Simulation summary

NaTaOCl4 (C2/m), 2D form, 1-layer-thick film / r2SCAN+D3(BJ) / me* 1.23 m0
K2SbBr5(1 0 0) surface (C2), 11.8 Å thick / HSE06 / electron affinity χ 3.5 eV
yttrium iridium boride (YIr2B2) (Fddd) / HSE12 / calculated E_gap 0.0 eV
AsP5 (Cm), 2D form, 3 layers thick / HSE06+D3 (remark: doubtful) / ionization potential (IP) 5.3 eV
SnGe6Si (Cm), neutral Ge vacancy (site 1 of 12), 32-atom cell, from the pure elements / optB88-vdW (remark: doubtful: it includes the strain energy of another functional's geometry) / defect formation energy 1.3 eV
CoPtCu intermetallic (P4mm), (1 1 0) surface plane, 3.8 Å thick / r2SCAN+rVV10 / work function 5.1 eV
Ti3RuPd4 (P4/mmm), (110) surface, 4.5 Å film / PBEsol / E_surf 1.9 J/m^2
Ca2Zn3 intermetallic (Immm), (1 0 0) surface plane, 8.8 Å thick / HSE06 / work function 3.1 eV
Mg2Sc3Ni2 (Cmmm) / PET-OMat-S (machine-learned potential) / minimum optical phonon frequency ω_min at the Γ point (imaginary modes negative) 84.88 cm^-1
As2Te3 (P-1), point defect P(As), sublattice concentration 1/14 / LDA / calculated largest eigenvalue gap in the neighborhood of the Fermi level 0.248 eV / calculated highest occupied to lowest unoccupied eigenvalue gap 0.248 eV [experimental value: undoped As2Te3 (C2/m): band gap = 1.0 eV (298 K)]
titanium tungsten oxide (TiWO3) (C2/m) / LDA / near-Fermi-level density of states (DOS, window half-width ≈ 0.2 eV) 0.562 states/eV per atom
Nb2Sn (I4/mmm) / LDA / formation energy from the elements -0.2 eV atom⁻¹
yttrium platinum germanide (YPt4Ge) (Pmma), (0 0 1) surface plane, 6.8 Å thick / HSE06 / calculated E_gap 0.0 eV
moissanite-6H (SiC) / r2SCANh / calculated largest eigenvalue gap in the neighborhood of the Fermi level 2.974 eV / calculated highest occupied to lowest unoccupied eigenvalue gap 2.974 eV [experimental value: band gap = 3.02 eV (6-layer polytype, optical)]
SnGe2 (I41/amd), (101) surface, 8.2 Å film, hydrogen-capped / N12 / electron affinity χ 3.9 eV
Mg5PdZn2 intermetallic (Fmmm), point defect Au(Pd), sublattice concentration 1/8 / HSE06 / energy of substitution 0.2 eV